First-principles data

[PBE0] zinc-blende ScN: calculated Eg = 4.36 eV [expt.: ScN (Fm-3m): band gap 0.9 eV]
[PBE0@PBE] NaSbTe2 [R-3m], (11-20) surface, 4.4 Å film: calculated Eg = 2.66 eV [expt.: bulk NaSbTe2 (alloy, Fm-3m): band gap 0.47 eV]
[PBE+D3(BJ)] ScSbTe3 [P2/m], 2D sheet, 2 monolayers: calculated Eg = 0.34 eV
[PBEsol0] Ga3Al3As3Sb2P [P31m]: calculated Eg = 2.28 eV
[r²SCAN] Ge2TeSSe2, 2D sheet: calculated Eg = 0.00 eV
[PBE0@PBE] InGaO3 [R-3], (0001)-oriented surface, 4.7 Å thick film: calculated Eg = 3.69 eV [expt.: bulk InGaO3 (β-Ga2O3 type, C2/m): band gap 3.3 eV (approximate)]
[HSE06@PBE] K2PtC2 [P-3m1], (11-20) surface, 12.7 Å film: calculated Eg = 1.14 eV
[GGA-PBEsol] Ti5NiBPb2 [Amm2]: calculated Eg = 0.00 eV
[optB86b-vdW] IrRhPt2O8 [Immm]: calculated Eg = 0.00 eV
[GFN1-xTB (tight binding)] Si7Ge [P-43m]: calculated Eg = 0.23 eV
[r²SCAN] Li2SnN2 [P-3m1], (11-20)-oriented surface, 8.1 Å thick film: calculated Eg = 0.94 eV
[HSEsol] ZnSnSb2 [I-42d]: calculated Eg = 0.51 eV [expt.: band gap 0.4 eV (chalcopyrite, 298 K)]
[GGA-PBEsol] γ-TiCu, (001)-oriented surface, 11.7 Å thick film: calculated Eg = 0.00 eV
[PBE+D3(BJ)] 4H-SnS2 [P63mc]: calculated Eg = 1.08 eV [expt.: band gap 2.22 eV (4-layer polytype, optical absorption)]
[HSE] HfZr3O8 [P1]: calculated Eg = 5.26 eV
[HSE06@PBE] corundum-type In2S3: calculated Eg = 1.46 eV [expt.: In2S3 (I41/amd): band gap 2.12 eV (powder, optical characterisation)]